DFT results

SnZnO3 (R32), P = 10 GPa by SevenNet-0 (machine-learned potential) -> atomic volume 11.2 A^3/atom
Sb2S3 (Pnma), uniaxial strain ∥ [010]: +0.75% by CHGNet 0.3.0+D3(BJ) (machine-learned potential) -> atomic volume 21.7 A^3/atom; vs experimental value: unstrained Sb2S3 (Pnma): volume = 24.30 Å³/atom (diffraction)
ZnMnS2 (P-3m1) by DFT-PBE (remark: not the ground state) -> atomic volume 17.2 A^3/atom
Al2ScLaO6 (I-42m) by DFT-PBE -> atomic volume 10.4 A^3/atom
AlSc3 (P63/mmc) by DFT (r2SCAN) -> atomic volume 21.7 A^3/atom
Ge5Si3 (P3m1), at 2 GPa by DFT-PBEsol -> atomic volume 21.1 A^3/atom
FeNiB2 (Pmc21), -1.5% uniaxial strain along [100] by DFT-PBE -> atomic volume 7.9 A^3/atom
AlGaHgO4 (R3m) by PET-MAD-S 1.6 (machine-learned potential) -> atomic volume 11.4 A^3/atom
zinc-blende GaAs (F-43m), at 4 GPa by CHGNet 0.3.0 (machine-learned potential) -> atomic volume 22.1 A^3/atom; vs experimental value: GaAs (F-43m) at ambient pressure: volume = 22.59 Å³/atom (diffraction)
ordered Bi2S1.5Te1.5 (C2/m) by DFT (LDA) -> atomic volume 29.7 A^3/atom
ZrHgCO (P3m1) by MACE-MPA-0 (machine-learned potential) -> atomic volume 17.2 A^3/atom
Mn (P4132) by MEAM (force field) -> atomic volume 12.6 A^3/atom; vs experimental value: Mn (I-43m): volume = 12.21 Å³/atom (298 K, diffraction)
ordered MoS0.5Se1.5 (Pmn21), ε_biax = -0.8% in the (001) plane by rev-vdW-DF2 -> atomic volume 19.7 A^3/atom
Al3Ge2 (P4/mbm) by MACE-MPA-0 (machine-learned potential) -> atomic volume 17.9 A^3/atom
monoclinic Cr3Se4 (C2/m), uniaxial strain ∥ [010]: +1% by MACE-MPA-0 (machine-learned potential) -> atomic volume 20.3 A^3/atom
ordered Ge0.2Si0.8C (P3m1) by GFN1-xTB (tight binding) -> atomic volume 11.5 A^3/atom
Nb2CIn MAX phase (P63/mmc) by SevenNet-0 (machine-learned potential) -> atomic volume 16.2 A^3/atom
ZnNiLa2O6 (R-3), uniaxial strain ∥ [0001]: +1.5% by DFT-PBEsol -> atomic volume 11.4 A^3/atom
AuLa2Ge3Si3 (Amm2), P = 4 GPa by PET-MAD-S 1.6 (machine-learned potential) -> atomic volume 20.8 A^3/atom
HgCd2Te3 (P3m1) by Stillinger-Weber (force field) -> atomic volume 33.9 A^3/atom
Sc3HfN4 (Pm-3m), uniaxial strain ∥ [001]: +1.5% by MACE-MPA-0 (machine-learned potential) -> atomic volume 11.5 A^3/atom
AlIn3P2As2 (Cm), ε_biax = +2% in the (001) plane by DFT-PBEsol -> atomic volume 25.9 A^3/atom
Cd2Zn2O3S (P4/mmm) by DFT-PBEsol -> atomic volume 13.3 A^3/atom
Ti4GeSi7 (C2), +2.4% uniaxial strain along [001] by PET-OMat-S (machine-learned potential) -> atomic volume 14.6 A^3/atom
Cu3Au2Co (P2/m) by PET-OMat-S (machine-learned potential) -> atomic volume 13.8 A^3/atom
SnBa (Cmcm) by PET-OMat-S (machine-learned potential) -> atomic volume 40.8 A^3/atom; vs experimental value: volume = 38.53 Å³/atom (diffraction)
wurtzite Si0.5Ge0.5 (P63mc), P = 2 GPa by GFN1-xTB (tight binding) -> atomic volume 22.6 A^3/atom
MgTi (P-6m2) by DFT (LDA) -> atomic volume 17.8 A^3/atom
PtTe (R-3m) by PBE+D3(BJ) -> atomic volume 22.3 A^3/atom; vs experimental value: volume = 22.65 Å³/atom (diffraction)
rock-salt SnSe, ε_biax = -2.4% in the (110) plane by DFT-PBE -> atomic volume 26.9 A^3/atom; vs experimental value: unstrained SnSe (Fm-3m): volume = 27.27 Å³/atom (diffraction)
SnMgO3 (Pm-3m), P = 10 GPa by PW91 -> atomic volume 12.2 A^3/atom
TiZrBa2O6 (Amm2), uniaxial strain ∥ [100]: +1% by PET-MAD-S 1.6 (machine-learned potential) -> atomic volume 14.1 A^3/atom